Simulation summary

crystal, symmetry, case, functional, result, experiment
Sc3Co2F15, "Amm2, no. 38", -, r2SCAN+U, ρ_calc 2.87 g/cm3; energy relative to competing phases 28 meV per atom, -
CoPSe, "Pca21, no. 29", -, r2SCAN+rVV10, ρ_calc 6.50 g/cm3; energy relative to competing phases 19 meV per atom; atomisation energy per atom 4.23 eV/atom, "CoPSe (pyrite type, high-pressure modification, Pa-3): density = 6.29 g/cm³ (298 K, X-ray density)"
Cr2Li3O5, "P-1, no. 2", -, r2SCAN+U, V/N 8.4 Å3/atom, -
AlGaGe2Te2, "R3m, no. 160", "gap: HSE06, wavelength: 808, thickness: 500", r2SCAN with independent particles and HSE06's gap, polarization-dependent absorption edge shift 0.31 eV; optical absorption coefficient α at 808 nm 0.25 per μm; photovoltaic efficiency limit for an absorber thickness of 500 nm 20.4 %; high-frequency dielectric constant ε∞ in the independent-particle approximation 9.37, -
α-MnAs, "P63/mmc, no. 194", -, PBE, maximum on-site magnetic moment 2.87 μB; μ0M 1.05 T; absolute spin polarisation at the Fermi level 27 %; min(E_non-FM) − EFM 2 meV per magnetic atom, "ordered moment = 3.4 μB (NiAs type, for Mn), saturation magnetisation = 0.842 T (298 K)"
Mg4BaGeSi2, "P4/mmm, no. 123", -, r²SCAN, computed bandgap 0.00 eV, -
AlCoHf, "Pnma, no. 62", -, r²SCAN, E_form -0.48 eV/atom, -
Mn2Ni4InSn, R-3m, -, r²SCAN, E_form -0.23 eV/atom, -
Mn2Pr2O3Se2, "I4/mmm, no. 139", -, r²SCAN, ρ_calc 6.21 g/cm3; energy relative to competing phases -2 meV per atom, -
OsNiO4, "Cmcm, no. 63", -, r²SCAN, ρ_calc 6.96 g/cm3; atomisation energy per atom 5.01 eV/atom, -
Be2C3N6H3(NH2), P1, -, PBE, ρ_calc 0.90 g/cm3; atomisation energy per atom 4.97 eV/atom, -
CoSiO3, "R-3, no. 148", -, r2SCAN+U, V/N 9.0 Å3/atom, CoSiO3 (Pbca): volume = 10.62 Å³/atom (diffraction)
Sr3Rb2O4, "P-3m1, no. 164", -, r2SCAN+U, ρ_calc 4.19 g/cm3; energy relative to competing phases 51 meV per atom, -
AlPd8Rh, "Cmmm, no. 65", -, PBE, ρ_calc 10.86 g/cm3; energy relative to competing phases 39 meV per atom; atomisation energy per atom 4.12 eV/atom; DOS at the Fermi level 1.36 per eV per atom, -
RbFeF3, I4/mcm, -, r²SCAN, total magnetic moment per atom 0.00 μB/atom, "RbFeF3 (phase not stated): saturation moment per atom = 0.103 μB (1.46 K, weak spontaneous moment)"
orthorhombic BaCl2, "Pnma, no. 62", -, r2SCAN+rVV10, ρ_calc 3.99 g/cm3; energy relative to competing phases -2892 meV per atom; atomisation energy per atom 4.65 eV/atom, "density = 3.888 g/cm³ (orthorhombic C23), cohesive energy = 312.1 kcal/mol, or 4.511 eV per atom (298 K)"
MoLi2O4, "I-4, no. 82", -, HSE06, computed bandgap 5.95 eV, -
BiSrO2Br, "P21/m, no. 11", -, PBE, ρ_calc 5.67 g/cm3; atomisation energy per atom 4.29 eV/atom, -
Cu3LiS2, "Ibam, no. 72", -, r2SCANh, E_form -0.56 eV/atom, -
Co2Fe5Ge, "Fmmm, no. 69", -, PBE, V/N 11.7 Å3/atom, -
VMnSe2, "Fd-3m, no. 227", -, r²SCAN, computed smallest valence-to-conduction band separation at the same k-point 0.68 eV, -
Chevrel-phase Mo6GdS8, -, -, r²SCAN, G 48 GPa; modulus of elasticity in tension 122 GPa, -
Pb2K2TeSe2, "C2/c, no. 15", -, PBEsol, V/N 36.6 Å3/atom, -
Fe6GaSn, Fm-3m, -, PBE, total magnetic moment per atom 1.70 μB/atom, -
SnAs2O7, "C2, no. 5", -, r2SCANh, V/N 13.2 Å3/atom, -
MoN, "Pm-3m, no. 221", -, PBE, ρ_calc 7.90 g/cm3; atomisation energy per atom 6.15 eV/atom; DOS at the Fermi level 0.43 per eV per atom, MoN (phase not stated): density = 9180 kg/m³
AlSc2Si2, "Pbam, no. 55", -, r²SCAN, ρ_calc 3.26 g/cm3; energy relative to competing phases 79 meV per atom; atomisation energy per atom 4.86 eV/atom; DOS at the Fermi level 0.40 per eV per atom, -
α-CsCl, "Pm-3m, no. 221", -, PBE, E_form -1.96 eV/atom, "formation enthalpy = -443.1 kJ/mol (298.15 K, evaluated thermochemical data)"
Fe5(OH)3F7, P1, -, r2SCAN+U, computed smallest valence-to-conduction band separation at the same k-point 2.71 eV, -
LuPtAl2, Cmcm, -, PBE, V/N 18.5 Å3/atom, -
MnCoMg2O4, "R3m, no. 160", -, r2SCAN+U, E_form -2.31 eV/atom, -
SnNiLiO4, "Imma, no. 74", -, r2SCAN+U, maximum on-site magnetic moment 1.02 μB; μ0M 0.15 T; min(E_non-FM) − EFM 4 meV per magnetic atom, -